First-principles data

Q: What does TM give for Sr2CdO3 in Immm?
A: The formation energy is -2.26 eV/atom.

Q: What does TM give for AsIn₃P₂ in Imm2 (remark: doubtful: it includes the strain energy of another functional's geometry)?
A: The formation energy is -0.16 eV/atom.

Q: What does HSE06 give for Cu3ScS4 in Cmmm?
A: The formation energy is -0.66 eV/atom.

Q: What does PET-OMat-S (machine-learned potential) give for the cesium vanadium sulfide CsVS₂ in C2/c?
A: The formation energy is -1.14 eV/atom.

Q: What does r2SCAN give for HfZr3W4N4 in I4mm?
A: The formation energy is -1.22 eV/atom.

Q: What does GAM give for the tantalum tungsten molybdenum phosphide TaWMoP₃ in R3?
A: The formation energy is -0.44 eV/atom.

Q: What does PET-MAD-S 1.6 (machine-learned potential) give for Mo₆RhAl intermetallic in Pm-3?
A: The formation energy is -0.18 eV/atom.

Q: What does r2SCAN give for Ge₃SiZr₄ in Pm?
A: The formation energy is -0.90 eV/atom.

Task: estimate the PBEsol result for the cobalt silicide Co₂Si in P6₃/mmc.
Answer: formation energy -0.46 eV/atom
Measurements on Co2Si (Pnma) find a formation enthalpy of -123 kJ/mol, or -0.4249 eV/atom (powder, 298 K, Knudsen effusion mass spectrometry).

Task: estimate the MACE-MPA-0 (machine-learned potential) result for N₂OTaY in Pmc2₁.
Answer: formation energy -2.00 eV/atom

Task: estimate the PBEsol result for Al₃AsGaN₂P in Cm.
Answer: formation energy -0.55 eV/atom

Q: What does HSE06 give for the indium aluminum oxide In₆Al₂O in Fm-3m?
A: The formation energy is 0.01 eV/atom.

Task: estimate the MACE-MPA-0 (machine-learned potential) result for Cu3CdZn2Te6 in P3m1.
Answer: formation energy -0.24 eV/atom

Task: estimate the LDA result for HfAgGa2 in P4/mmm.
Answer: formation energy -0.37 eV/atom

Q: What does r2SCAN give for V4SiTe8 in F-43m (remark: doubtful)?
A: The formation energy is -0.44 eV/atom.

Task: estimate the GAM result for HfPd2Zn in P63/mmc.
Answer: formation energy -0.35 eV/atom

Task: estimate the r2SCAN result for the copper gallium oxide CuGa₅O₈ in F-43m.
Answer: formation energy -1.84 eV/atom

Q: What does OFR2 give for the calcium yttrium indium oxide CaY₂InO in P4/mmm?
A: The formation energy is -1.52 eV/atom.

Q: What does r2SCAN-L give for SSe₃SnTa in P3m1 (remark: doubtful: it includes the strain energy of another functional's geometry)?
A: The formation energy is -0.50 eV/atom.

Task: estimate the r2SCAN+D3(BJ)-ATM result for AlInNb2O8 in P2.
Answer: formation energy -2.78 eV/atom

Q: What does PET-OMAD-S+D3(BJ) (machine-learned potential) give for Hg₂SeTe₄Zn₃ in R3m?
A: The formation energy is -0.21 eV/atom.

Q: What does WC give for Ta2Mn3Si in R-3m?
A: The formation energy is -0.47 eV/atom.

Task: estimate the r2SCAN result for Cu2AgZn in P4/mmm.
Answer: formation energy 0.01 eV/atom

Task: estimate the LDA result for the yttrium niobium oxide YNbO₄ in Cmmm.
Answer: formation energy -3.46 eV/atom

Task: estimate the SevenNet-l3i5 (machine-learned potential) result for the magnesium zinc oxide Mg₄ZnO₅ in I4/m.
Answer: formation energy -2.43 eV/atom

Q: What does HSE06 give for CaGeO in P4/nmm (remark: doubtful: it includes the strain energy of another functional's geometry)?
A: The formation energy is -1.60 eV/atom.

Task: estimate the r2SCAN+D4 result for the silver zinc gallium selenide AgZnGaSe₃ in Cm (remark: doubtful: it includes the strain energy of another functional's geometry).
Answer: formation energy -0.61 eV/atom

Q: What does PET-MAD-S 1.6 (machine-learned potential) give for CdMg₄S₄Se in R3m?
A: The formation energy is -1.47 eV/atom.

Q: What does r2SCAN give for TaMoRu₃Pt₃ intermetallic in P-6m2?
A: The formation energy is -0.37 eV/atom.

Task: estimate the PBEsol+D3(BJ) result for In3GaTe2SeS in Cm (remark: doubtful: it includes the strain energy of another functional's geometry).
Answer: formation energy -0.33 eV/atom

Task: estimate the LDA result for Ge₃S₂SeSnTe in Pm (remark: doubtful: it includes the strain energy of another functional's geometry).
Answer: formation energy -0.23 eV/atom

Task: estimate the r2SCAN-L result for the hafnium zirconium tungsten nitride HfZr₄WN₆ in P3m1.
Answer: formation energy -1.51 eV/atom